1. orthorhombic antimony telluride (Sb2Te3) in No. 63: rev-vdW-DF2 density 6.89 g/cm³, states at Fermi level 0.46 per eV per atom [lab value: Sb2Te3 (R-3m): density = 6.49 g/cm³]
2. monoclinic Mn2PN3 in No. 9: r²SCAN+rVV10 formation energy -0.7 eV per atom
3. aluminum nitride (AlN): derived from r²SCAN and from AFQMC on cohesion (with the RPA's size correction) cohesive energy by AFQMC per volume 0.562 eV/Å³
4. monoclinic PdRhEu2 in No. 11: r2SCAN volume 25 Å³ per atom
5. orthorhombic V2PO4N in No. 43: r²SCAN+rVV10 calculated least direct gap 0.80 eV
6. cubic perovskite barium thorate: DD-r²SCANH with spin-orbit coupling calculated band gap 5.1 eV
7. cubic Mn2Ti in No. 227, nonmagnetic calculation: r2SCAN volume 12 Å³ per atom [lab value: Mn2Ti (P63/mmc): volume = 13.38 Å³/atom (diffraction)]
8. orthorhombic SnMo2Ti in No. 40, nonmagnetic calculation: r2SCAN shear modulus 90 GPa, Young's modulus 235 GPa
9. La2NiScO6 in C2/m: r²SCAN+U density 6.42 g/cm³, energy above competing phases 42 meV/atom
10. rhombohedral K2ZrB2O6 in No. 166: r2SCAN density 3.37 g/cm³, energy above competing phases -33 meV/atom, cohesive energy 6.19 eV/atom
11. CrVO4-type VPO4 in Cmcm: a test of r²SCAN+U's magnetic order (no splitting calculated) mean altermagnetic splitting in HSE06 0.000 eV
12. orthorhombic NpAgKS3 in No. 63: r2SCAN shear modulus 19.2 GPa, Young's modulus 48 GPa
13. hexagonal SnPdTh in No. 186: r2SCAN volume 25 Å³ per atom
14. orthorhombic FeLuSi in No. 62: PBEsol net magnetic moment 0.0 μB per atom
15. tetragonal NiLa2O4 in No. 139: r²SCAN linear response, mean field mean-field Néel temperature by linear response 597 K
16. triclinic lutetium hafnate (Lu2Hf2O7) in No. 2, nonmagnetic calculation: r2SCAN volume 12 Å³ per atom
17. Li5TcO6 in C2/m: DD-r²SCANH with spin-orbit coupling calculated band gap 3.1 eV
18. Rb2LiMgCl5 in P4/mmm: HSE06 calculated band gap 5.5 eV
19. orthorhombic Ni3FeTmB4 in No. 25: PBE bulk modulus 218 GPa
20. triclinic CdBiNa3O5 in No. 2: r2SCAN mass that the first step gives off as O2 1.7 %
21. monoclinic ReNF in No. 14: r2SCAN largest atomic moment 0.24 μB, magnetisation 0.00 T, size of the spin polarisation at Fermi level 0.0 %, lead of parallel spins over the best other order -8 meV per magnetic atom
22. wurtsalt ZnZrN2 in P3m1: r2SCAN formation energy -1.1 eV per atom
23. RbBS3 in P21/c: r2SCAN bulk modulus 19 GPa
24. Y3AlC3 in Pmma: r²SCAN+D3 density 4.41 g/cm³, energy above competing phases -6 meV/atom, states at Fermi level 0.289 per eV per atom